Computed values

| crystal | symmetry | case | functional | remark | result | experiment |
|---|---|---|---|---|---|---|
| Co4GaAlSn2 | Pmmm | - | PET-OMat-S (machine-learned potential) | - | transverse speed of sound in a polycrystal 2.480 km/s; elastic Debye temperature 345.4 K | - |
| Ag<sub>5</sub>Al | P4/mmm | - | EAM (force field) | - | volume 16.9 Å³ per atom | - |
| B<sub>5</sub>N<sub>3</sub>As<sub>2</sub> | Imm2 | - | PET-MAD-S 1.6 (machine-learned potential) | - | energy of formation -0.27 eV per atom | - |
| RbKBaSrI6 | R3 | - | MACE-MPA-0 (machine-learned potential) | - | shear modulus (Hill average) 3.99 GPa; Young's modulus (Hill average) 10.89 GPa; elastic constant C11 20.04 GPa; elastic constant C12 11.97 GPa; elastic constant C13 11.21 GPa; elastic constant C33 14.20 GPa | - |
| BN | Fm-3m | - | HSE06 | - | calculated smallest direct gap 7.339 eV | BN (hexagonal (h-BN), P63/mmc): smallest direct gap 6.4 eV (film, 300 K, photocurrent spectroscopy) |
| Ca2Co3Au | R-3m | -1% biaxial strain in the (10-10) plane | HSE06 | - | calculated band gap 0.00 eV | - |
| MgCdZnTe<sub>3</sub> | R3m | - | r2SCAN | - | calculated smallest direct gap 1.531 eV | - |
| CsLiH4N2 | Pm | - | r2SCAN | without LO-TO splitting | top optical phonon 3509 cm⁻¹ | - |
| HfReS<sub>2</sub>Te<sub>2</sub> | P3m1 | - | rVV10 | without LO-TO splitting | top optical phonon 337 cm⁻¹ | - |
| CdHg<sub>2</sub>ZnTe<sub>4</sub> | I-4 | - | r2SCAN | - | lowest optical phonon at the zone centre (negative if imaginary) 23.90 cm⁻¹ | - |
| orthorhombic perovskite YInO<sub>3</sub> | - | +2.25% shear strain between [001] and [010] | PBEsol | - | lowest optical phonon at the zone centre (negative if imaginary) 33.02 cm⁻¹; mean electronic relative permittivity 4.665; long-wavelength refractive index (mean over directions) 2.160 | - |
| ScPtAgIn | F-43m | - | PBEsol | - | elastic constant C44 68.89 GPa; Drude plasma energy (mean over directions) 5.055 eV; resistivity times mean free path, ρλ (mean over directions) 11.89 10⁻¹⁶ Ω m²; Poisson's ratio (Hill average) 0.377 | - |
| Li9Bi2Sb | Immm | - | PBEsol | - | volume 17.9 Å³ per atom | - |
| EuPdGe<sub>3</sub> | I4mm | - | SevenNet-l3i5 (machine-learned potential) | - | lowest optical phonon at the zone centre (negative if imaginary) 45.85 cm⁻¹ | - |
| Al<sub>3</sub>As<sub>2</sub>Sb | I-4m2 | +2.25% biaxial strain in the (110) plane | DD-PBE0 | - | calculated smallest direct gap 1.437 eV | - |
| wurtzite InSb | - | +1.8% shear strain between [1-100] and [0001] | M06-2X | - | calculated smallest direct gap 2.790 eV | unstrained InSb (sphalerite, F-43m): band gap 0.18 eV (at Γ) |